Task: estimate the r²SCAN result for the sodium yttrium selenide NaY<sub>3</sub>Se<sub>4</sub> in R-3m, no. 166.
Answer: atomic volume 24.7 Å³ per atom

Task: estimate the r²SCAN result for the yttrium zirconium nitride Y<sub>2</sub>ZrN<sub>3</sub> in P-3m1, no. 164.
Answer: magnetic moment per atom 0.00 μB per atom

Task: estimate the r²SCAN result for Ga2GeB2O8 in P21/c.
Answer: D<sub>calc</sub> 5.15 g/cm^3, E<sub>compound</sub> − E<sub>competing</sub> phases 48 meV per atom and cohesive energy E<sub>c</sub> 5.61 eV per atom

Task: estimate the r2SCAN+rVV10 result for the potassium aluminum antimonide KAlSb<sub>4</sub> in Pnma, no. 62.
Answer: atomic volume 32.8 Å³ per atom

Task: estimate the HSE result for ZnGe<sub>3</sub>As<sub>2</sub> in I-4m2, no. 119.
Answer: magnetic moment per atom 0.00 μB per atom

Q: What does r²SCAN give for the ytterbium iron nickel antimonide YbFe<sub>3</sub>NiSb<sub>12</sub> in R-3, no. 148 (remark: the magnetic order is undecided)?
A: The largest atom-resolved magnetic moment is 2.46 μB, the magnetisation μ<sub>0M</sub> is 0.04 T, the unsigned degree of spin polarisation at E<sub>F</sub> is 10 % and the magnetic energy difference ΔE = E<sub>other</sub> − E<sub>FM</sub> (lowest-energy other order) is -3 meV per magnetic atom.

Task: estimate the r2SCAN+U result for CrB<sub>4</sub>O<sub>6</sub>N in P6<sub>3</sub>mc, no. 186.
Answer: G 184 GPa and Young modulus 451 GPa

Task: estimate the r²SCAN result for the (12-38) face of Ti<sub>2</sub>WRe<sub>5</sub> intermetallic in R-3m, no. 166.
Answer: WF 4.25 eV

Q: What does r²SCAN give for the (001) face of barium yttrium oxide Ba<sub>2</sub>YO<sub>4</sub> in I4/mmm, no. 139?
A: The VBM depth below vacuum is 3.88 eV.

Q: What does PBEsol, with HSE06's band energies give for Pr(SH)<sub>2</sub>Br in P2<sub>1</sub>/m, no. 11?
A: The electron momentum relaxation time is 13 fs, the μ<sub>e</sub> (best axis, full e–ph matrix elements) is 39 cm²/Vs, the abs(S) at n<sub>e</sub> = 10¹⁸ cm⁻³ (same model) is 420 uV/K, the HSE06 electron DOS effective mass is 0.69 m₀ and the μ(m*<sub>DOS</sub>/m<sub>0</sub>)^(3/2) for electrons is 18 cm²/Vs.

Task: estimate the r²SCAN result for Dy<sub>3</sub>Ga<sub>2</sub>Sn<sub>3</sub> intermetallic in P-62m, no. 189.
Answer: 300 K resistivity of 8-nm-wide square nanowires calculated with the r²SCAN functional 37.9 uOhm cm

Task: estimate the perturbation theory (r2SCAN) result for the gold gallium telluride AuGa<sub>5</sub>Te<sub>8</sub> in P-42m, no. 111 (temperature: 600, bands: hse06, carriers: holes, doping: 19).
Answer: high-frequency dielectric constant ε<sub>∞</sub> used in the AMSET calculation 11.2

Task: estimate the r²SCAN result for Sr2ZrNbO6 in P21/c (remark: the magnetic order is undecided).
Answer: magnetic moment per atom 0.00 μB per atom

Q: What does r²SCAN give for CaMg<sub>5</sub>Ta<sub>2</sub>O<sub>2</sub>N<sub>6</sub> in P1, no. 1?
A: The magnetic moment per atom is 0.00 μB per atom.

Q: What does r²SCAN give for the aluminum sulfide AlS in P2/m, no. 10?
A: The atomic volume is 23.4 Å³ per atom.

Q: What does r²SCAN give for the (20-23) surface of Sr3Mg6Si5 in P63/m (remark: perhaps lowered by a distortion)?
A: The γ<sub>surf</sub> is 0.86 J/m².

Task: estimate the r2SCAN with the gap of HSE06, with independent particles result for Ca2La2Ag2Se3S3 in Pmn21.
Answer: optical constant k of the film at 248 nm 1.62 and 248 nm refractive index (RI) of the film 2.71

Q: What does r2SCAN+rVV10 give for the barium mercury telluride BaHg<sub>2</sub>Te<sub>3</sub> in P-62m, no. 189?
A: The atomic volume is 45.0 Å³ per atom.

Q: What does r2SCAN, with independent particles give for the yttrium ruthenium germanide Y<sub>2</sub>Ru<sub>3</sub>Ge in R-3m, no. 166?
A: The optical constant k of the film at 365 nm is 2.71 and the 365 nm refractive index (RI) of the film is 2.32.

Q: What does r2SCAN+rVV10 give for the (100) surface of Sb5Se8 in F-43m?
A: The γ<sub>surf</sub> is 0.21 J/m².

Q: What does r2SCAN+U give for the potassium nickel oxide K<sub>2</sub>Ni<sub>2</sub>O<sub>3</sub> in P2<sub>1</sub>/c, no. 14?
A: The bulk modulus K is 78 GPa.

Task: estimate the r²SCAN result for Be<sub>8</sub>BC<sub>3</sub> in Pm-3m, no. 221 (spin-orbit: if heavy).
Answer: phonon-limited resistivity at 300 K along the most conductive direction (r2SCAN, with any spin-orbit correction) 9.61 uOhm cm, ratio of worst-direction to best-direction resistivity in r2SCAN, after any SOC correction 1.00, r2SCAN Ziman electron-phonon resistivity at 77 K, SOC-corrected where applicable 0.08 uOhm cm, temperature coefficient of the phonon-limited resistivity at 300 K 0.685 % per K, r2SCAN Drude scattering time τ of electrons at 300 K, including any SOC correction 20.3 fs and ħω_p (r2SCAN, incl. any SOC correction) 5.01 eV

Q: What does r²SCAN give for the (010) HgGaAlSiAs<sub>4</sub> surface in P222, no. 16 (remark: may be polar)?
A: The γ<sub>surf</sub> is 0.67 J/m².

Q: What does r²SCAN give for the (041) face of rhenium manganese boride ReMn<sub>2</sub>B in Cmcm, no. 63?
A: The WF is 4.28 eV.

Q: What does r2SCAN+U give for the actinium copper oxide Ac<sub>2</sub>CuO<sub>4</sub> in I4/mmm, no. 139?
A: The E<sub>form</sub> is -2.90 eV per atom.

Task: estimate the first-order quasi-harmonic phonons in HSE06 (with r2SCAN's k-mesh correction) result for cubic AlSb.
Answer: vibrationally corrected HSE06 volume V at T = 300 K 29.58 Å³ per atom and proportion of the positive thermal expansion contribution cancelled by negative-Grüneisen phonons at 300 K in HSE06 30 %
In the lab, it shows a volume of 28.86 Å³/atom (diffraction).

Task: estimate the an independent-particle absorption spectrum (r2SCAN, shifted to HSE06's gap) result for ScPSe4 in P21.
Answer: computed absorption onset relative to the band gap 0.13 eV

Task: estimate the r2SCAN+rVV10 result for the (10-11) CaGe<sub>3</sub>Te<sub>4</sub> surface in R3m, no. 160 (remark: may be polar).
Answer: γ<sub>surf</sub> 0.41 J/m²

Q: What does r²SCAN give for the (111) surface of Pt4SeS3 in P-42m?
A: The γ<sub>surf</sub> is 0.88 J/m².

Task: estimate the r2SCANh result for LiTaSF<sub>4</sub> in Imm2, no. 44.
Answer: computed minimum direct band gap 4.76 eV and D<sub>calc</sub> 4.33 g/cm^3

Task: estimate the r2SCAN+rVV10 result for the sodium calcium niobium oxide Na<sub>3</sub>CaNb<sub>4</sub>O<sub>12</sub> in Pm, no. 6.
Answer: atomic volume 11.7 Å³ per atom

Task: estimate the r²SCAN result for WRe in P4/nmm.
Answer: atomic volume 15.4 Å³ per atom